Ru2Pt3Ag (P4/mmm, #123); PBEsol (remark: without LO-TO splitting); highest phonon wavenumber at q = 0 (without LO–TO splitting) 221 cm-1
ZrNbAlC (P-3m1, #164); MACE-MPA-0 (machine-learned potential) (remark: without LO-TO splitting); highest phonon wavenumber at q = 0 (without LO–TO splitting) 522 cm-1
Li2O (Fm-3m, #225), biaxial ε∥ = +1.6%, (110) plane; r2SCAN+D3(BJ)-ATM (remark: without LO-TO splitting); highest phonon wavenumber at q = 0 (without LO–TO splitting) 550 cm-1; vs measured: unstrained Li2O (antifluorite, Fm-3m): highest zone-centre phonon 520 cm⁻¹ (powder, Raman spectroscopy)
HfWTi2C4 (R3m); PBEsol (remark: without LO-TO splitting); highest phonon wavenumber at q = 0 (without LO–TO splitting) 724 cm-1
YAgZnAl2 (I4mm, #107), constrained to the YCuZnAl2 lattice; MACE-MPA-0 (machine-learned potential) (remark: without LO-TO splitting); highest phonon wavenumber at q = 0 (without LO–TO splitting) 329 cm-1
RbSnSb (P3m1); PET-OMAD-S (machine-learned potential) (remark: without LO-TO splitting); highest phonon wavenumber at q = 0 (without LO–TO splitting) 160 cm-1
CaMgLaWO6 (Cm, #8); SevenNet-0 (machine-learned potential) (remark: without LO-TO splitting); highest phonon wavenumber at q = 0 (without LO–TO splitting) 702 cm-1
MgHfIrZn (F-43m, #216); optPBE-vdW (remark: without LO-TO splitting); highest phonon wavenumber at q = 0 (without LO–TO splitting) 269 cm-1
Sr6ZrO8 (Fm-3m, #225); r2SCAN (remark: without LO-TO splitting); highest phonon wavenumber at q = 0 (without LO–TO splitting) 572 cm-1
Mn2CoGe (F-43m), +0.75% uniaxial strain along [001]; r2SCAN (remark: without LO-TO splitting); highest phonon wavenumber at q = 0 (without LO–TO splitting) 273 cm-1
TiPtCuAl (F-43m, #216); MACE-MPA-0 (machine-learned potential) (remark: without LO-TO splitting); highest phonon wavenumber at q = 0 (without LO–TO splitting) 267 cm-1
TiNiGa (P-62m), +1% biaxial strain in the (10-10) plane; PBEsol (remark: without LO-TO splitting); highest phonon wavenumber at q = 0 (without LO–TO splitting) 269 cm-1